Crystal  Space group  System  Method  Remark  Result  experimental value
intermetallic HfTaCo6Al4  Pmm2  -  PET-OMat-S (machine-learned potential)  -  incompressibility 166 GPa  -
cubic perovskite O3PbTi  -  -  PBEsol0  -  theoretical VBM–CBM gap 3.4 eV  -
B20 FeSi  -  -2% biaxial strain parallel to (111)  PBE0  -  theoretical minimum direct energy gap 2.235 eV  unstrained FeSi (cubic FeSi (B20), P213): smallest direct gap 0.07 eV (single crystal, 7 K, spectroscopic ellipsometry)
PbSSnTe  Pmmn  +1.2% axial strain in the [001] direction  GGA-PBE  -  E(ε) − E(0) 0.621 meV atom⁻¹; longitudinal stress in uniaxial tension (+) or compression (−) 0.572 GPa  -
gold thallium telluride AuTlTe2  I-4m2  -  PBEsol+D4  -  mean atomic volume 28 A^3/atom  -
manganese sulfide MnS  I-4m2  -  r2SCAN+rVV10  -  net magnetization 0.0 μ_B/atom  -
Bi2GeTe4  R-3m  -  rVV10  -  electron effective mass 0.12 m0  -
MoSe7TeW3  Cm  -  GFN1-xTB (tight binding)  doubtful  electron effective mass 0.66 m0  -
AgAsS2  R-3  +2% (0001) biaxial strain, out-of-plane dimension fixed  GGA-PBEsol  -  E(ε) − E(0) 5.062 meV atom⁻¹; ⟨σ_∥⟩ (tension positive) 1.989 GPa  -
intermetallic AgPb  Pm-3m  -  r²SCAN  -  mean atomic volume 24 A^3/atom  -
Y2CuS4  I4/mmm  on the lattice of La2CuS4  GGA-PBEsol  doubtful  DOS within ~0.2 eV of E_F 0.165 states/eV per atom  -
lithium tin nitride Li2SnN2  P-3m1  +1.12% [0001]/[1-100] shear strain  GGA-PBEsol  -  E(ε) − E(0) 0.360 meV atom⁻¹; τ_shear 1.027 GPa  -
LaVZn2  P4/mmm  -  GGA-PBEsol  not the ground state  mean atomic volume 19 A^3/atom  -
HfV  R-3m  -  GGA-PBEsol  -  formation enthalpy 0.4 eV atom⁻¹  -
Al3As5Ga5N3  P3m1  -  LDA  -  formation enthalpy -0.3 eV atom⁻¹  -
Lu2CH2  I-4m2  -  HSE  -  theoretical minimum direct energy gap 2.137 eV  -